Task: estimate the vdW-DF3-opt1 result for Mg2Bi2S4BrCl [Cm].
Answer: volume 22.8 Å³ per atom

Task: estimate the r²SCAN+D3(BJ)-ATM result for K3LuV2O8 [P-3m1].
Answer: volume 15.7 Å³ per atom
Experimentally, it has a volume of 16.07 Å³/atom (293 K, diffraction).

Q: What does SG4 give for Ba₂BiI [R-3m, no. 166]?
A: The volume is 44.8 Å³ per atom.

Task: estimate the SCAN+rVV10 result for Cu₄GaSc [F-43m, no. 216].
Answer: volume 13.2 Å³ per atom

Q: What does DFT (r2SCAN) give for AsMg₃P₇Sr₂ [Cm, no. 8]?
A: The volume is 21.5 Å³ per atom.

Task: estimate the r²SCAN+rVV10 result for Sn5Si3 [Cm].
Answer: volume 28.8 Å³ per atom

Q: What does HISS give for Cl₂MnZn [C2/m, no. 12]?
A: The volume is 29.7 Å³ per atom.

Q: What does DFT (PBEsol) give for AsNb₃P₅Ta₂V [Cm, no. 8]?
A: The volume is 15.4 Å³ per atom.